Formula  Space group  Method  Result  observed
antifluorite K2Se  Fm-3m  r2SCAN+rVV10  lattice constant a 7.628 Å  a = 7.692 Å (antifluorite)
Ba2SmInSe5  Cmc21  revPBE+D3  lattice constant a 4.279 Å; lattice constant b 18.667 Å; lattice constant c 13.212 Å  a = 4.287, b = 18.805, c = 13.25 Å (153 K, diffraction, on the paper's own axes)
lanthanum tetraboride (LaB4)  P4/mbm  vdW-DF3-opt2  lattice constant a 7.287 Å; lattice constant c 4.167 Å  a = 7.3, c = 4.17 Å (ThB4 type)
chalcopyrite CuGaS2  I-42d  optB88-vdW  lattice constant a 5.373 Å; lattice constant c 10.626 Å  a = 5.349, c = 10.47 Å (chalcopyrite)
osmium digermanide (OsGe2)  C2/m  DFT (PBE)  lattice constant a 9.092 Å; lattice constant b 3.132 Å; lattice constant c 7.757 Å; cell angle β 119.17 degrees  -
Nd10OSe14  I41/acd  HSE06 hybrid DFT  lattice constant a 15.683 Å; lattice constant c 20.745 Å  a = 15.598, c = 20.629 Å (293 K, diffraction)
potassium tetraborate (K2B4O7)  P-1  rVV10  lattice constant a 6.513 Å; lattice constant b 9.597 Å; lattice constant c 10.441 Å; cell angle α 89.48 degrees; cell angle β 77.28 degrees; cell angle γ 78.79 degrees  -
CsCl-type ScRh  -  r2SCAN+D3  lattice constant a 3.192 Å  a = 3.206 Å (experimental lattice constant quoted from earlier work)
fcc gold  -  BEEF-vdW  lattice constant a 4.211 Å  a = 4.08 Å (fcc)
AgInTe2  I-42d  r2SCANh  lattice constant a 6.514 Å; lattice constant c 12.794 Å  a = 6.42, c = 12.59 Å (chalcopyrite, 298 K)
rock salt thulium arsenide  -  OFR2  lattice constant a 5.670 Å  a = 5.719 Å (NaCl structure)
potassium triborate (KB3O5)  P21/c  r2SCAN0  lattice constant a 9.271 Å; lattice constant b 6.620 Å; lattice constant c 21.014 Å; cell angle β 94.37 degrees  -